Calculated properties

1. Ti3VO8 (space group Immm): rMS-RPBEl highest spin moment of any atom 0.974 μB
2. FrCrSe2 (space group R3m): rMGGAC highest spin moment of any atom 3.231 μB
3. cubic Rb2TiF6 (space group Fm-3m), S substituting for F, 1 in 24: PBEsol (remark: doubtful: the result may have an error that comes from the set-up or the analysis) highest spin moment of any atom 0.658 μB
4. MgTl2CoF6 (space group Fm-3m): HSE06 highest spin moment of any atom 2.784 μB
5. Ag2RuBr6 (space group R-3), 2D sheet, 1L nanosheet: rVV10+SOC highest spin moment of any atom 1.112 μB
6. Ba2MnS3 (space group Pnma): r²SCAN+rVV10 (remark: not the ground state) highest spin moment of any atom 4.293 μB [experiment: ordered moment 3.38 μB (orthorhombic Pnma, single crystal, for Mn, 4 K, single-crystal neutron diffraction)]
7. artroeite (H2PbAlO2F3), N_O (3-fold site), substitution level 1/8: r2SCAN (remark: doubtful: the result may have an error that comes from the set-up or the analysis) highest spin moment of any atom 0.274 μB
8. CuSiO3 (space group Pmma): PBEsol+D3(BJ) (remark: not the ground state) highest spin moment of any atom 0.611 μB
9. Co2P2O7 (space group P21/c), (010) surface, 9.7 Å film: HSE06 (remark: not the ground state) highest spin moment of any atom 2.700 μB
10. Sc4Ru3Fe (space group I4/mmm), (100) surface, 4.5 Å film: r2SCAN highest spin moment of any atom 2.964 μB
11. UPt (space group Cmcm): HSE06 (remark: doubtful: this method may have relaxed the cell to another structure than the given one) highest spin moment of any atom 1.205 μB
12. rhombohedral NdOF (space group R-3m), (0001) surface, 6.5 Å film: HISS highest spin moment of any atom 2.899 μB
13. Li3CeSb2(10-10) surface (space group P-3m1), 11.8 Å thick layer: HSE06 highest spin moment of any atom 0.993 μB
14. Mn2As2O7 (space group C2/m): HLE17 (remark: not the ground state) highest spin moment of any atom 4.674 μB
15. MnBiS2Br (space group C2/m): r²SCAN+rVV10 (remark: not the ground state) highest spin moment of any atom 4.564 μB
16. ZnTe2V2O10 (space group P-1), neutral Vac_O (site 1 of 5), supercell of 30 atoms: HSE06 (remark: doubtful: differences from other cells or methods may come from unequal k-meshes, smearings or other settings) highest spin moment of any atom 0.785 μB